Computed values

[DFT (PBEsol)] HfSSe, two-dimensional crystal, εxx = +3.2%, other strain components zero, x ∥ shortest lattice vector: lowest optical phonon at the zone centre (negative if imaginary) = 103.1 cm⁻¹
[GLLB-SC] RbO3I (R3m): computed smallest direct gap = 4.505 eV [experiment: band gap = 4.0 eV (powder)]
[DFT-LDA] WMo3S8 (#44), +1% axial strain in the [100] direction: volume = 17 Å³/atom
[DFT (PBEsol)] In3AlP2Bi2 (#160): density of states within about 0.2 eV of the Fermi level = 0.160 states/eV per atom, shear modulus (Hill average) = 17.38 GPa, Young's modulus (Hill average) = 46.58 GPa, elastic constant C11 = 71.93 GPa, elastic constant C12 = 36.51 GPa, elastic constant C13 = 33.42 GPa